Simulation summary

formula & space group & functional & atomic volume [Å³ per atom] & measured \\
\hline
double perovskite barium lutetium tantalate & - & DFT-PBE & 15 & - \\
titanous chloride & C2/m & r²SCAN+U+rVV10 & 24 & volume = 23.39 Å³/atom (diffraction) \\
Mn$_{3}$F$_{8}$ & C2/m & r²SCAN+U & 13 & - \\
Tl$_{3}$(SO$_{4}$)F & Fm$\bar{3}$m & r²SCAN+rVV10 & 19 & - \\
BeCr$_{2}$O$_{7}$ & P4$_{2}$/m & r²SCAN+U & 25 & - \\
Ca$_{2}$VO$_{4}$ & Cmce & DFT-r2SCAN & 12 & - \\
Ti$_{3}$Co$_{2}$Ni$_{4}$Sn$_{3}$ & P$\bar{3}$m1 & DFT-r2SCAN & 14 & - \\
Mn$_{4}$Co$_{3}$Al & R3m & DFT-r2SCAN & 12 & - \\
Er$_{2}$NiBi$_{2}$ & R3m & DFT-r2SCAN & 25 & - \\
Ag$_{2}$IBr & Pmmm & r²SCAN+rVV10 & 26 & - \\
RbLiF$_{2}$ & C2/c & DFT-r2SCAN & 16 & volume = 15.92 Å³/atom (diffraction) \\
Sr$_{2}$Cu$_{3}$O$_{5}$ & Cmmm & r²SCAN+rVV10 & 14 & - \\